DFT results

compound, space group, system, theory, remark, result, lab value
Mn2NiSn, F-43m, -, DFT-r2SCAN, -, largest atomic magnetic moment 3.85 μ_B; net magnetization 0.06 T; magnitude of the spin polarization at the Fermi level 4 %; ferromagnetic stabilization energy relative to the lowest competing magnetic order -234 meV per magnetic atom, "Mn2NiSn (alloy, Fm-3m): saturation moment per atom 0.7 μB (3 K, SQUID M(H) extrapolated from 7 T to zero field)"
MgTiNi₂, Fm3̄m, "(311) slab, ISPIN = 1", DFT-r2SCAN, -, surface energy γ 1.90 J/m^2, -
BiCuNi₂O₆, Cmmm, -, r²SCAN+U+rVV10, -, total magnetic moment per atom 0.00 Bohr magnetons per atom, -
L12 ZrRh₃, Pm3̄m, -, DFT-r2SCAN, -, total magnetic moment per atom 0.00 Bohr magnetons per atom, -
Co₂IrBi, P2₁/m, -, r²SCAN+rVV10, the magnetic order is undecided, total magnetic moment per atom 1.08 Bohr magnetons per atom, -
Zr₂TeBr₂, P6₃/mmc, -, r²SCAN+D4, -, volume per atom 25.3 A^3/atom, -
bismuth uranate, P3̄m1, -, r²SCANh, -, calculated minimum vertical gap between the valence and conduction bands 2.95 eV; ρ 10.09 g/cm3, -
Sn₃VO₅, C2/m, -, r²SCAN+U+rVV10, -, volume per atom 15.0 A^3/atom, -